First-principles data

Task: estimate the PBE0-D3(BJ)/SMD//B3LYP-D4 result for the aqueous cleavage of the Ge-O bond of Ge(OH)3-OSiH3 (a cluster model of SiGe's oxide) by water (3 further explicit waters, in pure water, associative path) (remark: this method missed its lab check; in ωB97M-V/SMD it lies below a neighboring minimum, so is no barrier from that side).
Answer: Gibbs free energy of TS2 (2 H transfers) relative to the separated reactants at 25 °C 42.0 kJ mol⁻¹, free energy of the H-transfer transition state TS3 relative to the isolated reactants at 25 °C 43.5 kJ mol⁻¹ and ΔG_TS4 relative to the sum of the isolated reactants (Ge-O scission, T = 25 °C) 44.4 kJ mol⁻¹

Task: estimate the ωB97M-V//ωB97X-D3(BJ) result for gas-phase elimination of the CF3⁻ anion from C5F10O⁻ to leave (CF3)2CFCO (parent molecule: perfluoro(3-methyl-2-butanone)) (remark: not checked against measurements).
Answer: ΔE_diss(0 K) 3.21 eV

Task: estimate the harmonic transition-state theory on optB88-vdW//rev-vdW-DF2 result for the reaction CH3C(C)CH2* → CH3C(C)CH* + H* on Al-terminated Al3Ti(110) (remark: the same calculation in rev-vdW-DF2 missed its lab check on barriers).
Answer: base-10 logarithm of the forward reaction rate constant in s⁻¹ at 200 °C 1.6, base-10 logarithm of the forward reaction rate constant in s⁻¹ at 300 °C 3.8, base-10 logarithm of the forward reaction rate constant in s⁻¹ at 400 °C 5.3 and base-10 logarithm of the per-site reverse rate constant in s⁻¹ at 300 °C and unit coverages 3.0

Task: estimate the B3LYP-D4/C-PCM result for the second transition state in the aqueous cleavage of the Si-Si bond of SiH2-SiH2 in the ring SiH2(SiH2)3 (a cluster model of amorphous silicon) by HF2⁻ (3 further explicit waters, etchant at 1 mol/L, associative path; at this point: Si-Si breaks).
Answer: Si-Si bond distance (bond to the leaving group) 2.906 Å and absolute value of the imaginary frequency 53 cm^-1

Task: estimate the r2SCAN result for an O atom (bonded to 1 In and 3 Zn; 3.50 Å from the defect) at an O vacancy holding one H (charge -1; as H on metal; the missing O was bonded to 3 In; nearest metals In at 2.1 Å, In at 2.1 Å, In at 2.3 Å, In at 3.5 Å and Zn at 3.5 Å) in amorphous InZnO_x (In/Zn = 1/5) (remark: such values missed their lab check; a learned potential made the glass; it may ionize in a larger cell; metals trap two of the electrons, and in HSE06 such forms are almost never as stable as charge +1).
Answer: ¹⁷O quadrupolar coupling constant C_Q 2.76 MHz and quadrupolar asymmetry 0.61

Task: estimate the r2SCAN+rVV10 result for one adsorbed copper atom on the (111) surface of Cu (remark: this method missed its lab check on barriers).
Answer: lowest hopping diffusion barrier 0.058 eV

Task: estimate the LAK result for a vacancy on an O site in a stack of amorphous Al2O3 with TaN(001) electrodes on both sides (2.1 Å from the outermost atomic plane of the electrode at interface 2, coordinated by 3 Al and 1 Ta, 8.0×10¹³ cm⁻²) (remark: one site in one model; the defect moves or rebonds away from this site; not checked against measurements).
Answer: formation energy at the Fermi energy of the electrode, using the O2 molecule as the chemical potential reference 3.98 eV and energy to move O from this site to the nearer interface (negative if favorable) -1.53 eV

Task: estimate the ωB97M-V//ωB97X-D3(BJ) result for the gas-phase abstraction Rh(acac)3 + OH → Rh(CH3C(O)CHC(CH2)O)(acac)2 + H2O (acac: acetylacetonate) (remark: this method missed its lab check on activation energies).
Answer: activation enthalpy at 298 K relative to the separated reactants on the doublet surface -9.2 kJ mol⁻¹

Task: estimate the PBEsol ΔSCF on HSE06 geometries result for a Si atom (bonded to 3 Si at 2.35 to 2.51 Å; 1.9 Å from the defect's centre; 5.8 Å into the Si from the interface) at a Si vacancy (charge 0; 5.1 Å into the Si from the interface) in a stack of Si(001)–Si4O5N2 interface (remark: atoms' shifts narrowly missed their lab check; one small model of the interface; the frozen core made Si's shifts 12% too large in test molecules).
Answer: Si 2p core-level shift relative to the same atom in the defect-free structure 0.27 eV, contribution of initial-state effects to the silicon 2p XPS shift compared with the same atom without the defect 0.58 eV and core-hole screening contribution to the Si 2p shift with respect to the same atom in the absence of the defect -0.31 eV

Task: estimate the transition-state theory on HSE06-D3(BJ)//r2SCAN+rVV10 result for Ge2H6 adsorbed on bare Ge(100) slab with buckled Ge–Ge dimers in p(2×2) periodicity (surface cell area 1.28 nm²) (remark: not checked against measurements).
Answer: Arrhenius activation energy of molecular desorption at 250 °C 0.71 eV, log10 of the molecular desorption rate constant in s⁻¹ at 150 °C 7.4, log10 of the molecular desorption rate constant in s⁻¹ at 250 °C 9.1, log10 of the molecular desorption rate constant in s⁻¹ at 350 °C 10.2 and log10 of the molecular desorption rate constant in s⁻¹ at 450 °C 10.9

Q: What does r2SCAN+rVV10 give for the reaction B-O + H2O → B-OH + H-O of one molecule with one B-O bond in BSG oxide with a 4:15 B-to-Si atomic ratio (simulation cell Si30B8O72) (one representative bond, r = 1.36 Å, attacked atom B (neighbors O ×3), leaving atom O (neighbors B ×1, Si ×1, bond angle 150°)) (remark: barely checked against measurements; the glass is a bond-switching model; probably about 0.2 eV too low, to judge by coupled cluster on molecules)?
A: The relative TS energy ΔE_TS (w.r.t. the gas-phase reactant and guest-free glass) is 0.57 eV and the reaction barrier measured from the molecule's most stable state beside the bond is 1.13 eV.

Task: estimate the harmonic transition-state theory on rev-vdW-DF2 result for SiCl* + H* → HCl* + Si* on the silicon-terminated (112) surface of tetragonal MoSi2 (remark: this method missed its lab check on barriers; the surface itself rearranges).
Answer: common logarithm of the rate constant of the forward reaction in s⁻¹ per site, at 200 °C and unit coverages -1.8, common logarithm of the rate constant of the forward reaction in s⁻¹ per site, at 300 °C and unit coverages 0.8, common logarithm of the rate constant of the forward reaction in s⁻¹ per site, at 400 °C and unit coverages 2.7 and base-10 logarithm of the per-site reverse rate constant in s⁻¹ at 300 °C and unit coverages 9.5

Q: What does r2SCAN+rVV10//rev-vdW-DF2 give for the reaction Ti(NH3)CpCl3* → Ti(NH2)CpCl3* + H* on N/Ti-terminated TiN(100) (remark: this method puts whole depositions too far uphill)?
A: The energy change of the surface reaction, each species adsorbed on its own is -0.60 eV.

Task: estimate the HSE06 (partly with r2SCAN force constants) + T-matrix and Boltzmann transport result for the Fe_Ga defect in alpha-gallium oxide (neutral defect with 5 unpaired electrons, concentration 1 × 10²⁰ cm⁻³, directionally averaged) (remark: the same calculation in r2SCAN missed its lab check; leaves out scattering by the defect's spin or reorientation).
Answer: κ_lat at room temperature with the defects modeled as pure mass disorder 14.6 W/m-K and LTC at room temperature with the defect modelled solely by changes in interatomic force constants 14.6 W/m-K

Task: estimate the r2SCAN+rVV10 result for CHF3 on bare alpha-Al2O3(0001) (molecularly adsorbed at 0.73 per nm²).
Answer: net Bader charge of the adsorbate -0.03 e and ΔE_vac on adsorption -0.07 eV

Task: estimate the scalar-relativistic Hartree-Fock result for the isolated neutral Sb–Os diatomic system (lowest-energy spin-unrestricted solution found) (remark: unlike r2SCAN's).
Answer: 2M_S at R = 1 Å 3, 2M_S at R = 1.1 Å 3, 2M_S at R = 1.2 Å 3, 2M_S at R = 2 Å 5 and 2M_S at R = 2.2 Å 5

Q: What does r2SCAN-D4//ωB97X-D3(BJ) give for the gas-phase dissociative ionization e⁻ + RuOCl3 → RuOCl2⁺ + Cl + 2 e⁻ (remark: not checked against measurements)?
A: The thermochemical threshold at 0 K is 12.16 eV.

Q: What does r2SCAN give for ZrNiAl (#189) (r²SCAN geometry)?
A: The product of bulk resistivity and electron mean free path for current along a, with constant mean free path is 103 ×10⁻¹⁶ Ω m², the ρλ along the c axis at constant λ is 9.29 ×10⁻¹⁶ Ω m² and the ρλ product (constant mean free path, from the direction-averaged conductivity) is 23.6 ×10⁻¹⁶ Ω m².

Q: What does ωB97M-V//ωB97X-D3(BJ) give for the gas-phase dissociation GeH(vinyl)⁻ → Ge(vinyl)⁻ + H (remark: not checked against measurements)?
A: The ΔE_diss(0 K) is 2.88 eV.

Task: estimate the transition-state theory on optB88-vdW//r2SCAN+rVV10 result for tricarbonyl(1,3-cyclohexadiene)ruthenium adsorbed on clean (110) surface of tungsten (1.13 nm² supercell, gas pressure 10 Pa) (remark: not checked against measurements).
Answer: common logarithm of the fraction of sites occupied by the intact molecule at equilibrium at 250 °C, disregarding reactions 0.0

Q: What does binary-encounter-Bethe (BEB) theory on Hartree-Fock orbitals with an ωB97M-V threshold give for gaseous SiMe3(OAc) (name: (acetato)trimethylsilane) (remark: not checked against measurements)?
A: The k_iz (Maxwellian, T_e = 2 eV) is 2.8e-16 m³/s, the k_iz (Maxwellian, T_e = 3 eV) is 2.6e-15 m³/s, the k_iz (Maxwellian, T_e = 5 eV) is 1.9e-14 m³/s and the k_iz (Maxwellian, T_e = 10 eV) is 1.1e-13 m³/s.

Task: estimate the r2SCAN result for an O vacancy near the interface of nitrided SiO2 on Si(001) (1.1 Å into the Si from interface 1, total charge 0, reaction: Si-Si + H2 → Si-H + H-Si) (remark: one path at one site in one model; not checked against measurements).
Answer: E_a,fwd 1.80 eV, reverse barrier 1.61 eV and reaction energy, ΔE 0.20 eV

Task: estimate the ωB97M-V//ωB97X-D3(BJ) result for the gas-phase dissociative electron attachment e⁻ + Te(iPr)Cl → Te(iPr)⁻ + Cl (remark: not checked against measurements).
Answer: thermochemical threshold at 0 K 0.95 eV

Task: estimate the PBEsol result for YRu2Si2 (I4/mmm).
Answer: unit-cell edge length a 4.1348 Å and unit cell dimension c 9.5108 Å
Experimentally, it has a = 4.158, c = 9.546 Å (ThCr2Si2-type body-centered tetragonal, quoted experimental structure).

Q: What does rev-vdW-DF2//r2SCAN+rVV10 give for the reaction Si2Cl6(g) → SiCl3* + SiCl3* (dissociative adsorption; the two halves go to the two atoms of one dimer) at whichever two nearby dimer atoms give the lowest path (bare Si and bare Si) on bare Si(001)-2×1 surface (2.36 nm² supercell) (remark: not checked against measurements)?
A: The reaction energy from separated reactants to product is -2.72 eV.

Q: What does RPBE on rescaled PBEsol geometries give for the B step (close-packed, with a triangular microfacet) on the (111) surface of NiSi2 (fluorite structure, unreconstructed, terrace ending in a whole Si-Ni-Si layer, one layer high, from the vicinal (553) surface with terraces 14.3 Å wide, lowest-energy edge termination in PBEsol at midway chemical potentials, whose least coordinated atom is Ni with 6 neighbours, stoichiometric) (remark: rough, as it depends on the slab's thickness; such dipoles came out smaller than the few measured ones)?
A: The step-induced dipole moment μ per edge repeat (μ > 0 lowers the work function) is -0.102 D.

Task: estimate the r2SCAN result for the Cr_i defect in B1 magnesium oxide (remark: a lower state may be missing).
Answer: N_unpaired (q = +3) 3, N_unpaired (q = +2) 4, N_unpaired (q = +1) 5, N_unpaired (q = 0) 4, Cr local moment for q = +3 (PAW sphere) 2.58 μ_B and Cr local moment for q = +2 (PAW sphere) 3.20 μ_B

Task: estimate the ωB97M-V/SMD//B3LYP-D4 with no outer waters result for the aqueous conversion of [AsO2(H3SiO4)(OH)]⁻ (tetrahedral, singlet, ligand bound by 1 O, protonated at O ×3) to [As(H3SiO4)(OH)5]⁻ (octahedral, singlet, ligand bound by 1 O, protonated at O ×3) (balanced by liquid water; ligand, in any protonation state: silicate) (remark: not checked against measurements).
Answer: standard Gibbs energy change at 25 °C 35.6 kJ mol⁻¹

Task: estimate the a mean-field microkinetic model on RPBE//rev-vdW-DF2 (worse than guessing on published processes) result for thermal ALD of CoAl on Al/Co-terminated CoAl(110) from CoCl2, then AlCl3, then H2 (doses: 10 Pa for 2 s then 100 Pa for 10 s then 100 Pa for 10 s, with 5 s purges) (remark: this model missed its lab check; growth from the precursor alone may be false; saturation is unsure, as dense layers rebuild the surface; self-limited growth, off the film's composition).
Answer: net per-cycle Al growth at 400 °C 0.00 atoms/nm² and net per-cycle Co growth at 400 °C 2.0 atoms/nm²

Task: estimate the optB88-vdW//r2SCAN+rVV10 result for the reaction O-[C3H9Si]* + Hf(NMe2)4 → O-Hf(NMe2)3* + [C3H9Si]NMe2 (Hf(NMe2)4 = tetrakis(dimethylamido)hafnium) at a full inhibitor layer of (dimethylamino)trimethylsilane (bound by SiMe3(NMe2) + H* → SiC3H9* + C2H7N; 3.4 per nm²) on amorphous InGaZnO4 with 6.9 OH per 100 Å² of surface (surface cell area 1.16 nm²) (remark: not checked against measurements; one patch of a glass that a learned potential made; the slab has a lower form).
Answer: reaction energy with the products still adsorbed, referenced to the separated reactants 1.24 eV and energy of the separated products relative to the separated reactants 0.22 eV

Task: estimate the LDA result for layered hexagonal (held flat) Al0.67Sc0.33N with Gd on 2.08% of the cation sites (stress-free, one quasi-random Al31Sc16GdN48 cell) (remark: not checked against measurements).
Answer: cell parameter a 3.425 Å and c-axis length 4.246 Å

Q: What does r2SCAN give for a •N≡Ga3 center near the SiO2 interface with polar GaN surfaces (0.8 Å into the GaN from interface 2, the N face, (000-1), of GaN against SiO2, total charge 0, reaction: N• + H2 → N-H + H) (remark: one path at one site in one model; not checked against measurements)?
A: The reaction energy, ΔE is -0.31 eV.